First-principles data

Within DFT (PBEsol), TlAlPAs (P3m1) (remark: without LO-TO splitting) is found to have a highest phonon wavenumber at q = 0 (without LO–TO splitting) of 373 1/cm.
Within DFT (PBEsol), Pb3ZrHf2O9 (Cm) (remark: without LO-TO splitting) is found to have a highest phonon wavenumber at q = 0 (without LO–TO splitting) of 780 1/cm.
HfTa3C4 (Pm-3m) (+3% biaxial strain in the (111) plane) was studied in DFT (PBE) (remark: without LO-TO splitting), where its highest phonon wavenumber at q = 0 (without LO–TO splitting) equals 616 1/cm.
Within DFT (PBE), CeNi4Cd (F-43m) (-0.75% uniaxial strain along [001]) (remark: without LO-TO splitting) is found to have a highest phonon wavenumber at q = 0 (without LO–TO splitting) of 284 1/cm.
calcium disilicide (P4_132) was studied in DFT (PBEsol) (remark: without LO-TO splitting), where its highest phonon wavenumber at q = 0 (without LO–TO splitting) equals 460 1/cm. In the lab, CaSi2 (layered Zintl phase, R-3m) shows a highest zone-centre phonon of 415 cm⁻¹ (powder, Raman spectroscopy).
Pb3Zr2O7 (I4/mmm) was studied in r²SCAN+rVV10 (remark: without LO-TO splitting), where its highest phonon wavenumber at q = 0 (without LO–TO splitting) equals 712 1/cm.
Within MACE-MPA-0 (machine-learned potential), Au3Ni3Sn2 (P-6m2) (remark: without LO-TO splitting) is found to have a highest phonon wavenumber at q = 0 (without LO–TO splitting) of 178 1/cm.
BiAlPAs (Cc) was studied in PET-OMat-S (machine-learned potential) (remark: without LO-TO splitting), where its highest phonon wavenumber at q = 0 (without LO–TO splitting) equals 398 1/cm.
HfSnS4 (R-3m) was studied in SevenNet-0 (machine-learned potential) (remark: without LO-TO splitting), where its highest phonon wavenumber at q = 0 (without LO–TO splitting) equals 283 1/cm.
Within SevenNet-l3i5 (machine-learned potential), ZrHfCN (P4/mmm) (remark: without LO-TO splitting) is found to have a highest phonon wavenumber at q = 0 (without LO–TO splitting) of 513 1/cm.
alpha-lithium aluminate (R-3m) was studied in DFT (PBE) (remark: without LO-TO splitting), where its highest phonon wavenumber at q = 0 (without LO–TO splitting) equals 704 1/cm.
Within MACE-MPA-0 (machine-learned potential), CdZnO2 (P3m1) (+1.5% biaxial strain in the (0001) plane, other dimensions held) (remark: without LO-TO splitting) is found to have a highest phonon wavenumber at q = 0 (without LO–TO splitting) of 490 1/cm.
Hf4Zn3 (P6/mmm) was studied in PET-OMat-S (machine-learned potential) (remark: without LO-TO splitting), where its highest phonon wavenumber at q = 0 (without LO–TO splitting) equals 221 1/cm.
Ta2CN (P-6m2) was studied in optB88-vdW (remark: without LO-TO splitting), where its highest phonon wavenumber at q = 0 (without LO–TO splitting) equals 663 1/cm.
Within rev-vdW-DF2, anatase titanium dioxide (+2.4% uniaxial strain along [001], other dimensions held) (remark: doubtful: the differences between the cells may be largely numerical noise or rounding; without LO-TO splitting) is found to have a highest phonon wavenumber at q = 0 (without LO–TO splitting) of 602 1/cm. In experiments on unstrained TiO2 (anatase, I41/amd), the highest zone-centre phonon is 639 cm⁻¹ (powder, Raman).
Within DFT (PBE), willemite-II silicon nitride (remark: without LO-TO splitting) is found to have a highest phonon wavenumber at q = 0 (without LO–TO splitting) of 906 1/cm. In experiments on Si3N4 (P63/m), the highest zone-centre phonon is 1047 cm⁻¹ (Raman).